Calculated properties

Within PET-OMat-S (machine-learned potential), the Hf-Ni compound HfNi₇ [P-6m2] (remark: without LO-TO splitting) is found to have a highest zone-center phonon of 266 cm⁻¹.
Within PBEsol, BaAgPSe4 [I-4] (remark: doubtful: it relaxed to a cell whose proportions differ from the given one's by over 8%; without LO-TO splitting) is found to have a highest zone-center phonon of 410 cm⁻¹.
Within PET-OMat-S (machine-learned potential), Fe2RhMn3Ni2 [R3m] (remark: without LO-TO splitting) is found to have a highest zone-center phonon of 269 cm⁻¹.
Within r²SCAN, the Pd-Ag compound Pd₄Ag₅ [Immm] (remark: without LO-TO splitting) is found to have a highest zone-center phonon of 177 cm⁻¹.
Mo₃MnSn₂C₂ (molybdenum manganese tin carbide) [P3m1] was studied in PET-OMat-S (machine-learned potential) (remark: without LO-TO splitting), where its highest zone-center phonon equals 572 cm⁻¹.
Within HSE06+D3, CS2 [P42/mnm] (at 2 GPa) (remark: without LO-TO splitting) is found to have a highest zone-center phonon of 1550 cm⁻¹. In the lab, CS2 (Cmce) at ambient pressure shows a highest zone-centre phonon of 1530 cm⁻¹ (ATR infrared).
Within PET-OMat-S (machine-learned potential), CsKZn₂Sb₂ (cesium potassium zinc antimonide) [P-3m1] (remark: without LO-TO splitting) is found to have a highest zone-center phonon of 187 cm⁻¹.
Within PET-OMat-S (machine-learned potential), Pb₂CuReO₆ (lead copper rhenium oxide) [Fm-3m] (remark: without LO-TO splitting) is found to have a highest zone-center phonon of 726 cm⁻¹.
Ta₂NbS₄ (tantalum niobium sulfide) [Pm] was studied in PET-MAD-S 1.6 (machine-learned potential) (remark: without LO-TO splitting), where its highest zone-center phonon equals 399 cm⁻¹.
Within PBEsol, Al₇PAs₄Sb₂ [R3m] (remark: without LO-TO splitting) is found to have a highest zone-center phonon of 428 cm⁻¹.
C₅H₈F₄N₂O [C2/c] was studied in r2SCAN+rVV10 (remark: without LO-TO splitting), where its highest zone-center phonon equals 3107 cm⁻¹.
Co2Al3 [P-3m1] was studied in r²SCAN (remark: without LO-TO splitting), where its highest zone-center phonon equals 396 cm⁻¹.
C₁₀H₁₀Cl₂HgN₆O₂ [P-1] (external pressure of 3 GPa) was studied in PET-OMAD-S+D3(BJ) (machine-learned potential) (remark: without LO-TO splitting), where its highest zone-center phonon equals 3307 cm⁻¹.
Ba₂Fe₃O₅ (barium iron oxide) [Immm] was studied in SevenNet-0 (machine-learned potential) (remark: without LO-TO splitting), where its highest zone-center phonon equals 423 cm⁻¹.
Zr4NO [I41md] was studied in MACE-MPA-0 (machine-learned potential) (remark: without LO-TO splitting), where its highest zone-center phonon equals 470 cm⁻¹.
Within PET-MAD-S 1.6+D3(BJ) (machine-learned potential), C12H4F4At2O2 [P-1] (remark: without LO-TO splitting) is found to have a highest zone-center phonon of 3215 cm⁻¹.